ClCoTe in P21/m, #11 by rev-vdW-DF2 => calculated direct band gap 0.581 eV
Cd2ZnSSe2 in Cmc21, +2.4% uniaxial strain along [100], other dimensions held by DFT-PBEsol => calculated direct band gap 0.864 eV
Cu2HfSSe2 in C2/m, +2.4% uniaxial strain along [010], other dimensions held by DFT-HSE06 => calculated direct band gap 1.815 eV, energy relative to the unstrained structure 3.263 meV/atom, longitudinal stress in uniaxial tension (+) or compression (−) 2.542 GPa
BaCa3Ge4O12 in Pm, #6, -2.4% equibiaxial strain in (100) by DFT-HSE06 => calculated direct band gap 3.310 eV
AgBr2H in I4/mcm, #140 by rSCAN => calculated direct band gap 2.150 eV
Sn2Te3 in P1, #1 by DFT-r2SCAN => calculated direct band gap 0.768 eV
ilmenite-type O3SnZn, -2% [0001] uniaxial strain by r²SCAN0 => calculated direct band gap 4.644 eV; vs experiment: unstrained O3SnZn (R-3): band gap = 3.7 eV (powder, optical absorption)
AgNbO4Rb2 in I-42m, #121 by DFT-HSE06 => calculated direct band gap 3.651 eV, direction-averaged hole mass mh (harmonic mean) 2.029 m_0